Calculated properties

PBE run on tetragonal LaSi₂Ti₂ [No. 139] finished: maximum on-site magnetic moment = 0.29 Bohr magnetons, spontaneous magnetization = 0.10 T, absolute spin polarisation at the Fermi level = 13 %, ferromagnetic stabilization energy relative to the lowest competing magnetic order = 0.0 meV per magnetic atom
r²SCAN+U run on Ba4CoRe2O12 [R-3m] (remark: the magnetic order is undecided) finished: maximum on-site magnetic moment = 2.65 Bohr magnetons, spontaneous magnetization = 0.13 T, ferromagnetic stabilization energy relative to the lowest competing magnetic order = 0.0 meV per magnetic atom [measured: saturation moment per atom = 0.08421 μB (powder, 1.8 K, SQUID saturation magnetization)]
PBE run on orthorhombic MgMn₂O₄ [No. 74] finished: maximum on-site magnetic moment = 3.59 Bohr magnetons, spontaneous magnetization = 0.32 T, absolute spin polarisation at the Fermi level = 100 %, ferromagnetic stabilization energy relative to the lowest competing magnetic order = -97 meV per magnetic atom [measured: MgMn2O4 (phase not stated): saturation moment per atom = 0.029 μB (4.2 K, approximate)]
r²SCAN+U run on monoclinic Fe₂Mn₄O₇Zn [No. 5] finished: maximum on-site magnetic moment = 4.21 Bohr magnetons, spontaneous magnetization = 0.00 T, ferromagnetic stabilization energy relative to the lowest competing magnetic order = -46 meV per magnetic atom
r²SCAN+U run on orthorhombic F₃HMn₂ [No. 38] finished: maximum on-site magnetic moment = 4.06 Bohr magnetons, spontaneous magnetization = 0.00 T, ferromagnetic stabilization energy relative to the lowest competing magnetic order = -29 meV per magnetic atom
r²SCAN+U run on tetragonal Cl₂F₄MnRb₂ [No. 139] finished: maximum on-site magnetic moment = 2.59 Bohr magnetons, spontaneous magnetization = 0.00 T, ferromagnetic stabilization energy relative to the lowest competing magnetic order = -1 meV per magnetic atom
r²SCAN+U run on Cs3Co2O5 [C2] finished: maximum on-site magnetic moment = 2.86 Bohr magnetons, spontaneous magnetization = 0.00 T, ferromagnetic stabilization energy relative to the lowest competing magnetic order = -210.2 meV per magnetic atom
r²SCAN+U run on monoclinic FeO₇SnY₂ [No. 12] finished: maximum on-site magnetic moment = 3.95 Bohr magnetons, spontaneous magnetization = 0.35 T, ferromagnetic stabilization energy relative to the lowest competing magnetic order = 11 meV per magnetic atom